Computed values

| Compound | Symmetry | Case | Method | Mean atomic volume [A^3/atom] | experimental value |
|---|---|---|---|---|---|
| TaNb4CN4 | Amm2, no. 38 | - | DFT-PBE | 11.0 | - |
| Ta2CN | Imm2, no. 44 | - | PET-OMat-S (machine-learned potential) | 11.2 | - |
| petedunnite (CaZnSi2O6) | C2/c | - | DFT-r2SCAN | 11.1 | volume 11.10 Å³/atom (298 K, diffraction) |
| Sn2GeSiO8 | C2, no. 5 | (001) plane strained biaxially by -1% | DFT-PBEsol | 15.6 | - |
| aluminum orthotantalate (AlTaO4) | C2/m, no. 12 | +3% strain applied along the [010] axis | PET-MAD-S 1.6 (machine-learned potential) | 11.9 | unstrained AlTaO4 (C2/m): volume 11.73 Å³/atom (diffraction) |
| Mo | Im-3m | - | r2SCAN+rVV10 | 15.6 | volume 15.59 Å³/atom (diffraction) |
| manganese gallium nitride (Mn3GaN) | Pm-3m, no. 221 | - | PET-OMat-S (machine-learned potential) | 10.8 | volume 11.85 Å³/atom (diffraction) |
| Al2GaP3 | Cc, no. 9 | (001) plane strained biaxially by -1.5% | GFN1-xTB (tight binding) | 21.3 | - |